Computed values

| Compound | Space group | Case | Functional | Remark | Result | observed |
|---|---|---|---|---|---|---|
| Pd5Ag | C2/m | -1% biaxial strain in the (001) plane | DFT (r2SCAN) | - | calculated band gap 0.0 eV | - |
| CrPt9Ag2 | P4/mmm | spins ferromagnetic | LDA (VWN) | - | calculated band gap 0.0 eV | - |
| TaSe2 | R-3m | - | r²SCAN+D3(BJ) | - | elastic constant C33 50.59 GPa; elastic constant C44 10.80 GPa; Poisson's ratio (Hill average) 0.237 | - |
| PdZnO2 | R-3m | +3.6% shear strain between [1-100] and [0001] | DFT (r2SCAN) | - | calculated band gap 0.0 eV | - |
| CH3N3O2S | P-1 | [001] axis strained uniaxially by +1% | HSE06+D3 | - | electron effective mass 5.15 electron masses | - |
| In4NPSb2 | R3m | - | DFT (r2SCAN) | - | density of states within about 0.2 eV of the Fermi level 0.127 states/eV per atom | - |
| W6NiGa | Pm-3 | - | PBEsol+SOC | - | calculated band gap 0.0 eV | - |
| orthorhombic BaSi2 | - | - | hybrid DFT (HSE06) | - | calculated band gap 1.3 eV | band gap 1.24 eV (diffuse reflectance) |
| SbAgSe2 | R-3m | - | rVV10 | - | volume 25 Å³ per atom | - |
| CrCoTe | Cmcm | 4 GPa | DFT-LDA | - | volume 16 Å³ per atom | - |
| ordered In0.4Ga0.6As | Imm2 | - | GW (G0W0 from r²SCAN) | - | calculated smallest direct gap 0.867 eV | In0.4Ga0.6As (alloy, F-43m): band gap 0.9 eV (polycrystal, direct, n-type, extrapolated to 0 K, optical absorption) |
| Y3NbO7 | Cmcm | - | GW (G0W0 from r²SCAN) | - | calculated smallest direct gap 4.774 eV | - |
| Ni5Ge | C2/m | - | MACE-MPA-0 (machine-learned potential) | - | shear modulus (Hill average) 65.00 GPa; Young's modulus (Hill average) 175.4 GPa; Poisson's ratio (Hill average) 0.349; longitudinal speed of sound in a polycrystal 5.575 km/s; transverse speed of sound in a polycrystal 2.685 km/s; elastic Debye temperature 401.2 K | - |
| Al6PAs5 | R3 | on the lattice of Ga6PAs5 | PBE0 | - | onset of strong absorption (10 per μm) 4.219 eV; reflectance at 589 nm 23.08 %; refractive index at 589 nm 2.849; extinction coefficient at 589 nm 0.000; refractive index at 193 nm 2.579; extinction coefficient at 193 nm 3.153 | - |
| CaBeAsH | P3m1 | on the lattice of CaBePH | HSEsol | - | calculated band gap 1.7 eV | - |
| TaAsSe | P4/nmm | - | mBEEF | - | density of states within about 0.2 eV of the Fermi level 0.637 states/eV per atom | - |
| Rb2Sn2O3 | R-3m | +1.2% shear deformation between [1-100] and [0001] | DFT (PBEsol) | doubtful | mean electronic relative permittivity 5.248; long-wavelength refractive index (mean over directions) 2.291 | - |
| Ag2CdSiSe2Te2 | Fmm2 | -1% equibiaxial strain in (001) | hybrid DFT (HSE06) | - | calculated smallest direct gap 1.067 eV; energy relative to the unstrained cell 0.989 meV/atom; mean in-plane stress, positive in tension -0.514 GPa | - |
| chalcopyrite CdSiAs2 | - | -1.5% equibiaxial strain in (100) | DFT (r2SCAN) | - | hole mass (harmonic mean over directions) 0.167 m_e; energy relative to the unstrained cell 3.662 meV/atom; mean in-plane stress, positive in tension -1.568 GPa | - |
| HfZr2VN4 | C2 | - | hybrid DFT (HSE06) | - | density of states within about 0.4 eV of the Fermi level 0.198 states/eV per atom; spin polarisation near the Fermi level -12.77 %; largest spin moment on one atom 2.042 μB | - |
| Zr2Cu2GeSiSb2 | P-4m2 | - | r²SCAN+SOC | - | density of states within about 0.2 eV of the Fermi level 0.196 states/eV per atom | - |
| AgPS3 | Immm | - | DFT (r2SCAN) | - | median energy of the optical transitions 6.553 eV | - |
| PbMg2Cl6 | P-31m | +1.12% shear strain between [1-100] and [11-20] | HSE12s | - | calculated band gap 5.2 eV | - |
| C4H10NO5Re | Pca2_1 | 1 GPa | r²SCAN+D3(BJ) | - | lattice constant a 12.15 Å; lattice constant b 5.535 Å; lattice constant c 10.86 Å; density 3.079 g/cm³; mean distance to the nearest neighbour 1.248 Å; shortest distance from H to its first shell of neighbours 1.029 Å | C4H10NO5Re (Pca21): a = 12.44, b = 5.748, c = 11.042 Å (100 K, diffraction, on the paper's own axes) |